Compound & Space group & System & measured & Theory & Remark & Result \\
\hline
In14Hf7Zr13N30 & Pm & - & - & DFT-r2SCAN & - & net moment 0.0 μB/atom \\
OsSeS & Pca21 & - & - & HSEsol & - & calculated least direct gap 1.12 eV; calculated band gap with spin-orbit coupling 0.63 eV; density 10.60 g/cm³; energy above competing phases 22 meV/atom \\
Sc3NiPt2 & P-3m1 & (10-11) surface, no spin & - & DFT-r2SCAN & - & work function 3.4 eV \\
Cu2SiSe3 & Cc & - & - & r²SCANh & - & net moment 0.0 μB/atom \\
Ca3SbTe & P3m1 & - & - & r²SCAN+rVV10 & - & volume 33 Å³/atom \\
TiFeNi4Al2 & P4/mmm & (112) surface & - & PET-MAD, on structures that it relaxed and DFT didn't & on (112), N next to Ti, H to Fe and Ni & barrier to splitting adsorbed NH3 by a learned potential, which relaxed the structures 1.01 eV; transition-state energy for splitting NH3 by a learned potential, which relaxed the structures -0.24 eV; energy of NH3's fragments side by side by a learned potential, which relaxed the structures -1.38 eV \\
BP (boron monophosphide) & P63mc & start: r²SCAN & BP (F-43m): smallest direct gap = 4.25 eV (film, photo- and electroreflectance) & G0W0@r²SCAN & - & least direct gap by G0W0 from r2SCAN 4.14 eV; excess of the least direct gap over the band gap by G0W0 from r2SCAN 1.92 eV \\
CdBeS2(010) slab & Pna21 & - & - & DFT-r2SCAN & - & surface energy 0.5 J/m2 \\
TaAsO4 & Pna21 & - & - & DFT-r2SCAN & - & density 6.67 g/cm³; energy above competing phases 34 meV/atom; cohesive energy 6.00 eV/atom \\
Ag8CdAl6TcF32 & P-1 & - & - & DFT-HSE06 & - & calculated band gap 3.1 eV \\
CaAl2O4 & Pmmn & - & - & an estimate of Ce³⁺'s light (r²SCAN+U ΔSCF and a learned potential's force constants) & - & estimated Stokes shift of Ce³⁺ 0.18 eV; estimated width of each of Ce³⁺'s two emission bands at 300 K 190 meV \\
Si39C41 & Cm & - & - & DFT-HSE06 & - & calculated band gap 2.8 eV \\